Simulation summary

Formula  Symmetry  System  measured  Theory  Atomic volume [Å^3/atom]
Sr5MgO6  C2/m  -  -  PET-MAD-S 1.6+D3(BJ) (machine-learned potential)  15.7
MgGeP<sub>2</sub>O<sub>8</sub>  C2/m  uniaxial strain ε = +2% along [001]  -  DFT-LDA  10.4
Cs2GaCl5  I4mm  -  -  PET-OMAD-S (machine-learned potential)  33.3
BaMg<sub>3</sub>  Pmmm  -  -  r²SCAN  30.5
GeIBr<sub>2</sub>  C2/m  external pressure of 4 GPa  -  r2SCAN+rVV10  30.0
Y<sub>2</sub>Ni<sub>4</sub>SnSi<sub>3</sub>  Amm2  -  -  HSE  15.9
LuInO<sub>2</sub>F<sub>2</sub>  Pc  -  -  SevenNet-0 (machine-learned potential)  13.4
GaCl3  R-3  at 3 GPa  GaCl3 (C2/m) at ambient pressure: volume = 29.31 Å³/atom (diffraction)  DFT-LDA  19.6